DFT results

GeSiN2O (P2_1), biaxially strained by -1.2% in the (001) plane / PET-OMat-S (machine-learned potential) / volume 12.9 Å³ per atom
Bi2Te3-type In2Te3 (R-3m) / PBE+D3(BJ) / bulk modulus 43 GPa
MgCdCu2O4 (Pm) / r2SCAN / mean distance from the Cu site to its 4 nearest neighbours 1.965 Å
pyrochlore lanthanum dititanate (Fd-3m) / r2SCAN / mean electron effective mass 0.94 electron masses
γ-dicalcium silicate, biaxially strained by -3% in the (001) plane / rigid-ion Morse (force field) / volume 13.4 Å³ per atom [measured: unstrained Ca2SiO4 (Pnma): volume 13.81 Å³/atom (diffraction)]
GeSiO4 (Cmmm) / PET-OMat-S (machine-learned potential) / lowest optical phonon at the zone centre (negative if imaginary) 138.1 cm⁻¹
KLiSnN2 (P-4m2), biaxially strained by -0.5% in the (100) plane / GW (G₀W₀@PBEsol) / computed smallest direct gap 1.444 eV
CaZn2 (Imma) / LDA / density of states within about 0.2 eV of the Fermi level 0.498 states/eV per atom